Q: What does PBE0 give for InBr (Cmcm)?
A: The a-axis length is 4.591 angstrom, the unit-cell parameter b is 12.651 angstrom and the unit cell dimension c is 4.666 angstrom.
Measurements on it find a = 4.46, b = 12.39, c = 4.73 Å (diffraction, on the paper's own axes).

Task: estimate the revPBE result for Al.
Answer: volume per atom 16.7 Å³ per atom
When it is measured, the volume is 16.41 Å³/atom (diffraction).

Q: What does r2SCAN+D3 give for NaBO2 (#167)?
A: The ΔHf is -2.46 eV atom⁻¹.
Measurements on it find a formation enthalpy of -977 kJ/mol (298 K).

Task: estimate the HSE result for α-P4S3 (#62).
Answer: calculated VBM–CBM gap 3.78 eV

Task: estimate the revPBE result for rock-salt EuSe.
Answer: isotropic modulus of rigidity 29.4 GPa, Young's modulus (isotropic average) 70.4 GPa, isotropic transverse contraction ratio 0.199, C11 98.8 GPa, C12 9.1 GPa and C13 9.1 GPa
In experiments on it, the C11 is 116 GPa (cubic, 77 K) and the C12 is 12 GPa (cubic, 77 K).

Q: What does vdW-DF-cx give for CsTbCdSe3 (#63) (remark: 4f levels left out)?
A: The calculated Eg^dir is 2.07 eV.
In the lab, it shows a band gap of 2.6 eV (single crystal, (001) face).

Task: estimate the GGA-PBE result for β-Na2S2.
Answer: ΔHf -0.84 eV atom⁻¹
In experiments on it, the formation enthalpy is -398 kJ/mol (powder, 298.15 K, experimental value quoted from the National Bureau of Standards tables).

Q: What does HSEsol give for trigonal Te (#152)?
A: The calculated Eg^dir is 0.67 eV.
In the lab, it shows a band gap of 0.33 eV (0 K).

Task: estimate the r2SCAN0 result for 1T-CrTe2.
Answer: ΔHf -0.39 eV atom⁻¹

Q: What does BLYP give for NaB3O5 (#14)?
A: The ΔHf is -2.51 eV atom⁻¹.
Experiment gives NaB3O5 (P21/c) a formation enthalpy of -2299.1 kJ/mol, or -2.6476 eV/atom (monoclinic, 298 K).

Task: estimate the vdW-DF3-opt2 result for Li2Pd3B (P4332).
Answer: volume per atom 12.9 Å³ per atom
Measurements on it find a volume of 12.83 Å³/atom (diffraction).

Task: estimate the optB88-vdW result for monoclinic perovskite BiMnO3 (#15).
Answer: volume per atom 12.3 Å³ per atom

Q: What does BLYP give for Ta2AlC MAX phase (remark: the same as without the splitting, since it is a metal in BLYP)?
A: The highest Γ phonon frequency (with NAC) is 617 cm⁻¹.

Task: estimate the r2SCAN0 result for LiBH4 (Pnma).
Answer: a-axis length 7.192 angstrom, unit-cell parameter b 4.365 angstrom and unit cell dimension c 6.516 angstrom

Q: What does r²SCAN give for α-BiB3O6?
A: The high-frequency relative permittivity is 3.31.
In the lab, it shows an electronic permittivity of 2.9 (monoclinic, single crystal, along b, 300 K, polarized IR reflectivity).

Q: What does HSE give for BaAg2SnS4 (#23)?
A: The volume per atom is 25.6 Å³ per atom.
In the lab, it shows a volume of 24.78 Å³/atom (diffraction).

Task: estimate the BEEF-vdW result for K3GdF6 (#14).
Answer: ΔHf -3.46 eV atom⁻¹

Q: What does vdW-DF3-opt2, under hydrostatic pressure give for scheelite-type BaWO4?
A: The compression modulus is 63 GPa.
In the lab, it shows a bulk modulus of 57 GPa.

Task: estimate the HSE result for fluorite-type YH2.
Answer: volume per atom 11.7 Å³ per atom
In the lab, it shows a volume of 11.71 Å³/atom (diffraction).

Q: What does r2SCANh give for TbN (Fm-3m)?
A: The a-axis length is 4.922 angstrom.
In the lab, it shows a = 4.933 Å (NaCl type).

Q: What does HSE06+D3 give for rhombohedral Bi2Te3?
A: The a-axis length is 4.316 angstrom and the unit cell dimension c is 30.119 angstrom.
Measurements on it find a = 4.38, c = 30.5 Å (rhombohedral).

Task: estimate the AM05 result for BaV6O11 (#194) (remark: in the listed cell's axes, as a mean over any domains of the calculated P6_3mc structure).
Answer: C11 356 GPa, C12 151 GPa, C13 125 GPa, C33 217 GPa, C44 93.3 GPa and C66 103 GPa

Task: estimate the MS2 result for B1 LiBr.
Answer: TO phonon frequency at Γ 153 cm⁻¹
Experiment gives it a zone-centre TO phonon of 170.9 cm⁻¹ (300 K).

Q: What does r2SCANh give for BaAl4Se7 (Pc)?
A: The ΔHf is -1.34 eV atom⁻¹.